Calculated properties

At the PBE level, rhombohedral Mg2BiI [R-3m] shows a volume of 37.1 Å³/atom. At the r2SCAN+rVV10 level, monoclinic thallium hexachlorozirconate [P21/c] shows a volume of 27.4 Å³/atom. At the r2SCAN+rVV10 level, cubic rubidium fluoroborate [F-43m] shows a volume of 15.9 Å³/atom. Experiment gives RbBF4 (Pnma) a volume of 15.61 Å³/atom (diffraction). According to r2SCAN+rVV10, rhombohedral NaSnI3 [R3c] has a volume of 39.0 Å³/atom. At the r2SCAN level, trigonal CsRbMoO4 [P3m1] shows a volume of 22.2 Å³/atom. According to r2SCAN, rhombohedral CsAu3 [R-3] has a volume of 32.7 Å³/atom. According to r2SCAN, cubic CsRbS [F-43m] has a volume of 42.4 Å³/atom. According to r2SCAN, orthorhombic Ta2Co2NiGe [Cmcm] has a volume of 13.0 Å³/atom. According to r2SCAN+D3, tetragonal Rb2SrCl4 [I4/mmm] has a volume of 36.7 Å³/atom. According to r2SCAN, rhombohedral LiBa4Ta3O12 [R3m] has a volume of 14.0 Å³/atom. Experiment gives LiBa4Ta3O12 (P63mc) a volume of 13.91 Å³/atom (diffraction). At the r2SCAN+D4 level, monoclinic Hg2SbF7 [C2/m] shows a volume of 17.7 Å³/atom. According to r2SCAN+rVV10, orthorhombic KBeB3C2 [P212121] has a volume of 10.2 Å³/atom.